Simulation summary

crystal	space group	system	functional	remark	volume [Å³ per atom]	measured
InAgO	P4/mmm	-	MACE-MPA-0 (machine-learned potential)	-	17.3	-
CaCuOS	Pmmm	-	SevenNet-l3i5 (machine-learned potential)	-	16.3	-
cassiterite (SnO2)	-	biaxially strained by -0.8% in the (001) plane	DFT (PBEsol)	-	12.1	unstrained SnO2 (P42/mnm): volume 11.91 Å³/atom (diffraction)
SnMoO5	No. 31	-	PET-OMat-S (machine-learned potential)	-	14.4	-
Ni2Zn3Si	No. 227	at a pressure of 3 GPa	MACE-MPA-0 (machine-learned potential)	-	12.6	-
ordered In0.4Ga0.4Al0.2As	No. 160	under uniaxial strain of +1% in the [1-100] direction	PET-MAD-S 1.6 (machine-learned potential)	-	25.2	-
double perovskite Cs2AgSbCl6	Fm-3m	-1% uniaxial strain along [001]	DFT (PBE)	-	31.8	unstrained Cs2AgSbCl6 (Fm-3m): volume 30.32 Å³/atom (213 K, diffraction)
MgCoO2	No. 156	-	DFT-LDA	not the ground state	10.9	-
ordered GeS0.25Se1.75	No. 5	biaxially strained by +0.5% in the (010) plane	r2SCAN meta-GGA	-	27.9	-
Ge7C	No. 215	biaxially strained by +1.5% in the (001) plane	SevenNet-l3i5 (machine-learned potential)	-	21.2	-
La2ScTiO6	No. 123	at a pressure of 8 GPa	DFT (PBE)	-	12.4	-
ordered Ba0.5Sr0.5TiO3	No. 38	-	SevenNet-l3i5+D3(BJ) (machine-learned potential)	-	12.6	-
Au2PbS3	No. 9	-	PET-OMat-S (machine-learned potential)	-	35.2	-
ZnBi	Pbca	+0.8% biaxial strain in the (001) plane	SevenNet-l3i5 (machine-learned potential)	-	28.6	unstrained ZnBi (P63mc): volume 33.44 Å³/atom (diffraction)
LiCuBr2	No. 31	-	DFT (PBEsol)	-	23.0	-
Pt2Se3Te	P3m1	-0.8% biaxial strain in the (0001) plane	vdW-DF-C09	-	21.6	-